Simulation summary

When TiVO<sub>4</sub> (Pc) (+2.25% equibiaxial strain in (001)) is calculated with LDA, the magnetic moment per atom is 0.17 μ_B/atom.
We ran SCAN on an atomically thin sheet of Mn<sub>2</sub>AsPS<sub>6</sub> (+1.5% in-plane biaxial strain) and found that its magnetic moment per atom is 0.80 μ_B/atom.
We ran LDA on FeCo<sub>2</sub>Ni (P4/mmm) (+1% equibiaxial strain in (100)) and found that its magnetic moment per atom is 1.59 μ_B/atom.
Experimentally, unstrained Ni (Fm-3m) has a saturation moment per atom of 0.6155 μB. We ran AM05 on fcc nickel (+2.4% equibiaxial strain in (111)) and found that its magnetic moment per atom is 0.63 μ_B/atom.
When VMnAl2B2 (Amm2) (+2% biaxial strain in the (001) plane) is calculated with LDA, the magnetic moment per atom is 0.17 μ_B/atom.
When ferberite (FeWO4) (P2/c) (-1% uniaxial strain along [001]) is calculated with PBEsol, the magnetic moment per atom is 0.67 μ_B/atom.
When Co (Im-3m) is measured, the saturation moment per atom is 1.41 μB (bcc). When Co (Im-3m) is calculated with r2SCAN+rVV10, the magnetic moment per atom is 1.91 μ_B/atom.
We ran LDA on Mn2CuAl (Pmmm) (+1.5% shear strain between [010] and [100]) and found that its magnetic moment per atom is 1.10 μ_B/atom.